Computed values

Crystal, Symmetry, Theory, Result, measured
α-MnMoO4-type CrVO₄, No. 12, HSE06, magnitude of the largest Cr magnetic moment within atomic spheres 2.37 Bohr magnetons, "CrVO4 (Cmcm): ordered moment = 2.1 μB (powder, for Cr, 4.2 K, low-resolution neutron diffraction)"
Na₂FeO₃, No. 2, HSE06, magnitude of the largest Fe magnetic moment within atomic spheres 3.28 Bohr magnetons, -
K₂Cu₃P₄O₁₂F₄, No. 14, HSE06, magnitude of the largest Cu magnetic moment within atomic spheres 0.79 Bohr magnetons, -
TlTiSn₂Cl₈, No. 2, HSE06, magnitude of the largest Ti magnetic moment within atomic spheres 0.81 Bohr magnetons, -
YCo₂GeP, No. 107, HSE06, magnitude of the largest Co magnetic moment within atomic spheres 1.01 Bohr magnetons, -
KAg₂Br₄, No. 15, HSE06, magnitude of the largest Ag magnetic moment within atomic spheres 0.29 Bohr magnetons; magnitude of the largest Br magnetic moment within atomic spheres 0.13 Bohr magnetons, -
CuGaRhO₄, No. 91, HSE06, magnitude of the largest Cu magnetic moment within atomic spheres 0.76 Bohr magnetons, -
K₃ReH₆, No. 225, HSE06, magnitude of the largest Re magnetic moment within atomic spheres 0.69 Bohr magnetons, -
K₂CoCr₄O₁₄·2H₂O, No. 2, HSE06, magnitude of the largest Co magnetic moment within atomic spheres 2.61 Bohr magnetons, -
CrSiF₆, No. 2, HSE06, magnitude of the largest Cr magnetic moment within atomic spheres 3.20 Bohr magnetons, -
BaNi3(CO3)4, R32, HSE06, magnitude of the largest Ni magnetic moment within atomic spheres 1.74 Bohr magnetons, -
Ba₄YPt₃O₁₂, No. 12, HSE06, magnitude of the largest Pt magnetic moment within atomic spheres 0.14 Bohr magnetons; magnitude of the largest O magnetic moment within atomic spheres 0.11 Bohr magnetons, -
RbCr(SO₄)₂, No. 147, HSE06, magnitude of the largest Cr magnetic moment within atomic spheres 2.47 Bohr magnetons, -
Hg₂InF₈, No. 12, HSE06, magnitude of the largest F magnetic moment within atomic spheres 0.25 Bohr magnetons; magnitude of the largest Hg magnetic moment within atomic spheres 0.17 Bohr magnetons, -
Li3CrO4, Pc, HSE06, magnitude of the largest Cr magnetic moment within atomic spheres 0.79 Bohr magnetons, -
V₂O(BO₃), No. 14, HSE06, magnitude of the largest V magnetic moment within atomic spheres 1.89 Bohr magnetons, -